Simulation summary

Formula; Symmetry; System; Theory; Remark; Result; lab value
Cr2CoGaO6; R3; Ge substituting for Co, 1 in 4; r2SCAN meta-GGA; doubtful: the cells may be in different spin or electronic states, so their differences needn't come from the stated change; calculated largest gap near EF 1.365 eV; -
Cd4 S5 Te3 Zn4; P3m1, #156; -; HSE06 hybrid DFT; -; "calculated largest gap near EF 0.625 eV; calculated E_gap (HOMO-LUMO) 0.625 eV"; -
Al1 Ge1 O5 Y1; Pbam, #55; In-for-Al substitution, 1 in 4; HSE06 hybrid DFT; -; "calculated largest gap near EF 5.204 eV; calculated E_gap (HOMO-LUMO) 5.204 eV"; -
Al2 Ga1 P3; Pm, #6; Se-for-P substitution (site 4 of 6), 1 in 12; HSE06 hybrid DFT; -; "calculated largest gap near EF 1.947 eV; calculated E_gap (HOMO-LUMO) 0.000 eV"; -
Ge2 Si9 Sn1; R3, #146; -; DD-r2SCANH; -; "calculated largest gap near EF 0.932 eV; calculated E_gap (HOMO-LUMO) 0.932 eV"; -
Cd5CuZnSTe6; P1; middle pair; mBEEF; -; "calculated largest gap near EF 0.970 eV; calculated E_gap (HOMO-LUMO) 0.000 eV"; -
Co2 Ni1 Rb2 S4; Fmmm, #69; Pd-for-Ni substitution, 1 in 4; r2SCANh; doubtful: the cells may be in different spin or electronic states, so their differences needn't come from the stated change; "calculated largest gap near EF 1.472 eV; calculated E_gap (HOMO-LUMO) 1.472 eV; largest local spin magnetic moment μ_spin 1.097 μ_B"; -
F6 Hg1 Ni1; R-3, #148; -; rMGGAC; -; "calculated largest gap near EF 1.920 eV; calculated E_gap (HOMO-LUMO) 1.920 eV"; -
Ag2 F5 Pd1; P-1, #2; neutral Pd vacancy, 32-atom cell; LC-ωPBE; doubtful; calculated largest gap near EF 4.927 eV; -
Au1 Br6 Cs2 Mn1; I4/mmm, #139; neutral Au-on-Cs antisite defect, 30-atom cell; r2SCAN meta-GGA; -; "calculated largest gap near EF 0.537 eV; calculated E_gap (HOMO-LUMO) 0.226 eV"; -
In1 Na3 P2; P21/c, #14; -; r2SCAN meta-GGA; -; "calculated largest gap near EF 1.189 eV; calculated E_gap (HOMO-LUMO) 1.189 eV"; band gap = 1.37 eV (powder, UV-Vis reflectance)
Ga2 Te5; I4/m, #87; -; HSE06 hybrid DFT; -; "calculated largest gap near EF 1.613 eV; calculated E_gap (HOMO-LUMO) 1.613 eV"; Ga2 Te5 (I4/m): smallest direct gap = 1.36 eV (film, optical absorption corrected for scattering)
CuGa3P2Se2; P-4m2; Si substituting for P, 12.5% Si; MS2; -; "calculated largest gap near EF 0.886 eV; calculated E_gap (HOMO-LUMO) 0.000 eV"; -
LiNbO3-type MgTiO3; -; -; vdW-DF-C09; -; "calculated largest gap near EF 3.452 eV; calculated E_gap (HOMO-LUMO) 3.452 eV"; MgTiO3 (R-3): band gap = 3.7 eV (298 K)
Cs2 Mn1 P2 Se6; P21/c, #14; As-for-Se substitution (site 2 of 3), 4.17% As; DFT-LDA; -; "calculated largest gap near EF 0.509 eV; calculated E_gap (HOMO-LUMO) 0.509 eV"; undoped Cs2 Mn1 P2 Se6 (P21/c): band gap = 2.19 eV (powder, 295 K, diffuse reflectance)
Ir1 Si1 Ta1; F-43m, #216; -; evGW0@r2SCAN; -; "calculated largest gap near EF 1.285 eV; calculated E_gap (HOMO-LUMO) 1.285 eV"; -
Al4 O8 Ti1; C2/m, #12; Pb-for-Al substitution (4-fold site), 1 in 12; HSE06 hybrid DFT; -; "calculated largest gap near EF 1.934 eV; calculated E_gap (HOMO-LUMO) 1.261 eV; net μ_spin per cell 1 μ_B; largest local spin magnetic moment μ_spin 0.163 μ_B"; -
Al2 Cu2 S1 Se3; C2, #5; -; DD-RSH-CAM; -; "calculated largest gap near EF 3.135 eV; calculated E_gap (HOMO-LUMO) 3.135 eV"; -
gurimite (Ba3V2O8); -; Ir-for-vanadium substitution, 1 in 8; PBE0; doubtful; calculated largest gap near EF 3.742 eV; undoped Ba3V2O8 (R-3m): optical gap = 3.57 eV (powder, diffuse reflectance edge)
Cs2AgAuCl6; I4/mmm; Te substituting for Cl (next to 1 Ag), 1 in 24; r2SCAN0; doubtful; "calculated largest gap near EF 1.758 eV; calculated E_gap (HOMO-LUMO) 1.758 eV"; -
Se10 Sn2 Ti1 Zr2; P3m1, #156; -; HSE06+D3(BJ); -; "calculated largest gap near EF 0.795 eV; calculated E_gap (HOMO-LUMO) 0.795 eV"; -
Mo1 S1 Se3 W1; R3m, #160; F-for-S substitution, 1 in 4; r2SCAN+D3(BJ)-ATM; doubtful; calculated largest gap near EF 0.449 eV; -
Sr2Cu2ZnO2Se2; I4/mmm; As substituting for Se, 10% As; r2SCAN meta-GGA; -; "calculated largest gap near EF 1.146 eV; calculated E_gap (HOMO-LUMO) 0.000 eV"; undoped Sr2Cu2ZnO2Se2 (I4/mmm): band gap = 2.2 eV
Ba2 Hg1 S3; Pnma, #62; P-for-S substitution (site 3 of 3), 4.17% P; r2SCAN meta-GGA; -; "calculated largest gap near EF 0.665 eV; calculated E_gap (HOMO-LUMO) 0.601 eV"; -
Cs1 F6 Rb1 Te1; P3, #143; neutral F vacancy (4-fold site), 27-atom cell; HSE06 hybrid DFT; -; "calculated largest gap near EF 2.330 eV; calculated E_gap (HOMO-LUMO) 2.330 eV; net μ_spin per cell 1 μ_B; largest local spin magnetic moment μ_spin 0.235 μ_B"; -
SnSSe; R3m; Te substituting for Se (site 2 of 2), 1 in 8; DSH; -; "calculated largest gap near EF 1.111 eV; calculated E_gap (HOMO-LUMO) 1.111 eV"; SnSSe (alloy, P-3m1): band gap = 1.59 eV (nanostructure, diffuse reflectance)
Ba2 Mg2 O1 Sb2; P63/mmc, #194; neutral Ba vacancy (6-fold site), 42-atom cell; HSE06 hybrid DFT; -; "calculated largest gap near EF 1.258 eV; calculated E_gap (HOMO-LUMO) 0.000 eV"; -
beta-K2SO4-type Ba2SiO4; -; Ge-for-Si substitution, 1 in 4; r2SCAN meta-GGA; -; "calculated largest gap near EF 5.315 eV; calculated E_gap (HOMO-LUMO) 5.315 eV"; -
WSe2; P-6m2; -; HSE06 hybrid DFT; -; "calculated largest gap near EF 1.569 eV; calculated E_gap (HOMO-LUMO) 1.569 eV"; WSe2 (P-6m2): optical gap = 1.65 eV (film, 1 layer, A exciton absorption peak)
Mg1 Se1; P42/mnm, #136; As-for-Se substitution, 1 in 16; HSE06 hybrid DFT; -; "calculated largest gap near EF 1.601 eV; calculated E_gap (HOMO-LUMO) 1.499 eV; net μ_spin per cell 1 μ_B; largest local spin magnetic moment μ_spin 0.451 μ_B"; undoped Mg1 Se1 (zinc blende, F-43m): band gap = 4.05 eV (300 K)
O7 Sr2 V2; P-1, #2; -; r2SCAN+D3(BJ); -; "calculated largest gap near EF 3.307 eV; calculated E_gap (HOMO-LUMO) 3.307 eV"; -
GeS2O8; C2/m; F substituting for O (site 2 of 3), 1 in 24; DFT-LDA; -; "calculated largest gap near EF 2.154 eV; calculated E_gap (HOMO-LUMO) 0.294 eV"; -